DFT results

- CuAu-type NaBi(110) slab, 7.2 Å film: MACE-MPA-0 (machine-learned potential) γ_surf 0.30 J/m²
- SiGe5N8 in Pm, neutral Ge vacancy (site 2 of 5), 28-atom cell: DFT (LDA) (remark: doubtful: the moment doesn't fit the electron count, so bands are partly filled on this k-mesh) cell spin magnetic moment 3.587 μ_B, highest spin moment of any atom 0.845 μ_B
- AgFeAs in P4/nmm: DFT-PBE (remark: doubtful) DOS within ~0.2 eV of EF 0.449 states/eV per atom
- YZrCl₂, neutral zirconium vacancy in a sheet, 36-atom cell: DFT (r2SCAN) DOS within ~0.4 eV of EF 0.625 states/eV per atom
- HfZrSi2 in Pmc21: DFT-PBE average volume per atom 17.5 Å³/atom
- GaAlO₃ in R32, nitrogen atom occupying an oxygen lattice site (site 2 of 2), 4.17% N: HSE06@PBE calculated electronic gap between occupied and empty levels 2.552 eV, cell spin magnetic moment 1 μ_B, highest spin moment of any atom 0.266 μ_B
- ordered Ge₀.₅SiSn₀.₅C(112̄0) slab in P3m1, 7.0 Å film: DFT-PBE (remark: doubtful: it includes the strain energy of another functional's geometry) γ_surf 0.84 J/m²
- MgPbTi2O6 in I4mm: DFT-PBEsol (remark: doubtful) electron band mass 0.92 m_e
- InTe in R3m, sheet, 1 layer: PBE+D3(BJ) electron affinity 3.80 eV
- ScSbTe3, Pb substituting for Sc in a sheet, 1 in 4: DFT (LDA) (remark: doubtful: it includes the strain energy of another functional's geometry) substitution energy 2.76 eV
- ZrSSe in P3m1, 2D sheet, 1 layer: rev-vdW-DF2 avg. NN distance rNN 2.607 angstrom, height difference Δz between the highest and lowest atoms 3.036 angstrom, lattice constant a 3.717 angstrom
- GeBi2Te4 in R-3m, sheet, 2 layers: HSEsol electron affinity 4.30 eV
- hcp Li in P63/mmc: vdW-DF-C09 calculated bandgap energy 0.00 eV; vs observed: Li (phase not stated): band gap = 0 eV (a metal, no gap)
- CsICl₂ in R3̄m, neutral chlorine-on-iodine antisite, 32-atom cell, from the pure elements: SevenNet-0 (machine-learned potential) (remark: doubtful: it relaxed to a cell whose proportions differ from the given one's by over 8%) E_f 0.66 eV
- ordered Ba₀.₅Sr₀.₅TiTe₃ in P6̄m2: MACE-MPA-0 (machine-learned potential) E_form -1.04 eV per atom
- 2H-ScCuO₂(112̄0) slab, 8.0 Å film: DFT-PBEsol ionisation energy 4.22 eV
- zinc-blende GaN in F-43m, (110) surface, 9.5 Å film: PET-OMAD-S+D3(BJ) (machine-learned potential) γ_surf 2.31 J/m²
- Nb₂WCN₂ in P3m1, sulfur atom occupying a nitrogen lattice site (next to 6 Nb), 1 in 8: DFT (r2SCAN) (remark: doubtful: it includes the strain energy of another functional's geometry) substitution energy 2.00 eV
- W2Mo2S7Se in P3m1: GFN1-xTB (tight binding) (remark: doubtful: it relaxed to a cell whose proportions differ from the given one's by over 8%) elastic modulus C13 12.80 GPa, elastic modulus C33 84.02 GPa, elastic modulus C44 9.04 GPa, ν_VRH 0.277
- ordered Hf₀.₅Ti₀.₅MoC₂ in C2/m: PET-OMAD-S (machine-learned potential) min. optical phonon freq. at Γ (imag. as negative) 124.4 cm^-1
- chalcopyrite CuAlS₂ in I4̄2d: DFT-PBE lattice constant a 5.336 angstrom, c 10.55 angstrom, density 3.419 g/cm³, avg. NN distance rNN 2.291 angstrom, average distance between Cu and its 4 nearest neighbours 2.324 angstrom; vs observed: a = 5.323, c = 10.44 Å (chalcopyrite, 298 K), density = 3.45 g/cm³
- VSiC₂(112̄0) slab in R3m, 9.2 Å film: DFT-PBEsol DOS within ~0.2 eV of EF 0.442 states/eV per atom
- Pb₃SSeTe(010) slab in Imm2, 12.6 Å film: DFT-PBE electron affinity 3.46 eV
- zincblende BP(110) slab in F4̄3m, 19.2 Å film: PBE+D3(BJ) electron affinity 5.11 eV
- SnGeSe2 in P21/m, sheet, 2 layers: HSE06@PBE ionisation energy 4.95 eV
- ordered PbZr₀.₅Ti₀.₅O₃ in Pmm2: r2SCAN+rVV10 calculated widest band gap in the vicinity of the Fermi level 2.735 eV, calculated electronic gap between occupied and empty levels 2.735 eV
- LaSb₂ in Cmce: PBE+D3(BJ) (remark: doubtful: it includes the strain energy of another functional's geometry) E_form -0.89 eV per atom; vs observed: formation enthalpy = -276 kJ/mol (300 K, direct-reaction isoperibol calorimetry)
- alpha-Sn, substitutional boron atom, 1 in 32: PET-OMat-S (machine-learned potential) substitution energy 1.55 eV
- WS3 in P4/ncc, sheet, 1 layer: DFT (r2SCAN) (remark: doubtful: it includes the strain energy of another functional's geometry) E_form -0.38 eV per atom
- Be4Te3Se in P-43m: GLLB-SC electron band mass 0.39 m_e
- ordered In₀.₂₅Ga₀.₂₅Al₀.₅P₀.₇₅As₀.₂₅ in Ima2: hybrid DFT (HSE06) (remark: doubtful: it includes the strain energy of another functional's geometry) ΔH_mix relative to Ga₂Al₂P₃As (Amm2) and In₂Al₂P₃As (Amm2) 7.343 meV/atom
- CoNiCu2Al6 in P3m1, (11-20) surface, 6.1 Å film: DFT-PBEsol γ_surf 1.71 J/m²